Calculated properties

alpha-Sn
functional: DFT-LDA
isotropic modulus of rigidity: 23.6 GPa
E_iso: 60.3 GPa
orientation-averaged Poisson's ratio: 0.276
second-order elastic constant C11: 66.9 GPa
second-order elastic constant C12: 34.0 GPa
second-order elastic constant C13: 34.0 GPa
measured: C11 69 GPa (cubic, single crystal), C12 29 GPa (diamond); Sn (beta (white tin), I41/amd): Poisson's ratio 0.33; Sn (β (tetragonal), I41/amd): Young's modulus 44 GPa; Sn (β, I41/amd): shear modulus 18.4 GPa (293 K)

vaesite (NiS₂)
functional: PBE+D3
remark: D3 may have made this false
spin moment of nickel: 0.54 μ_B
measured: ordered moment 1.17 μB (for Ni, 4.2 K, neutron powder diffraction)

tetragonal TlAgTe₂ in I4̄m2, #119
functional: vdW-DF2
average volume per atom: 35.0 Å³ per atom
measured: volume 29.23 Å³/atom (diffraction)

dimorphite (As₄S₃) in Pnma, #62
functional: r²SCAN
average volume per atom: 29.2 Å³ per atom
measured: volume 26.28 Å³/atom (diffraction)

chalcopyrite MnGeAs₂
functional: r2SCAN+D3
spin moment of manganese: 4.05 μ_B

hexagonal Fe₂BP₃O₁₂ in P6₃/m, #176
functional: vdW-DF3-opt2
unit cell dimension a: 8.018 Å
lattice parameter c: 7.447 Å
measured: a = 8.031, c = 7.409 Å (293 K, diffraction)

KFeO2 in Pbca
functional: r2SCAN+rVV10
cohesive energy E_coh: 4.72 eV/atom

AlSb in F-43m
functional: HSEsol
isotropic modulus of rigidity: 33.1 GPa
E_iso: 83.5 GPa
orientation-averaged Poisson's ratio: 0.263
second-order elastic constant C11: 89.6 GPa
second-order elastic constant C12: 43.4 GPa
second-order elastic constant C13: 43.4 GPa
measured: shear modulus 33 GPa (polycrystal, 298 K), Young's modulus 79.4 GPa (zincblende, isotropic polycrystal average), Poisson's ratio 0.33 (zincblende), C11 89.39 GPa (sphalerite, 300 K, ultrasonic wave propagation), C12 44.2 GPa (ZnS type, single crystal, adiabatic)

CeB4 in P4/mbm
functional: revPBE
unit cell dimension a: 7.207 Å
lattice parameter c: 4.094 Å
measured: a = 7.205, c = 4.09 Å (UB4 type, X-ray diffraction)

rock-salt RbBr
functional: HSEsol
E_form: -1.89 eV/atom
measured: formation enthalpy -95.82 kcal/mol (298 K)

half-Heusler YPtSb, at the r2SCAN geometry
functional: r2SCANh
calculated energy band gap: 0.87 eV
measured: band gap 0.16 eV (high-temperature resistivity)

orthorhombic ZrPt in Cmcm, #63
functional: RPBE
unit cell dimension a: 3.470 Å
cell length b: 10.479 Å
lattice parameter c: 4.337 Å

tetragonal SrAuSi₃ in I4mm, #107
functional: BEEF-vdW
longitudinal sound velocity: 4.54 km/s
transverse sound velocity: 2.46 km/s
Debye temperature (ΘD): 301 K
measured: Debye temperature 410 K (polycrystal, calorimetric, low-temperature specific heat)

alpha-BeH₂
functional: r2SCAN+D3
second-order elastic constant C33: 98.4 GPa
second-order elastic constant C44: 34.5 GPa
second-order elastic constant C66: 27.2 GPa

cubic Nd₂Zr₂O₇ in Fd3̄m, #227
functional: vdW-DF-cx
E_form: -3.58 eV/atom
measured: formation enthalpy -967.24 kcal/mol, or -3.8131 eV/atom (298 K)

rock-salt ZrC in Fm3̄m, #225
functional: r²SCAN
K0: 230 GPa
measured: bulk modulus 209 GPa (ultrasonic)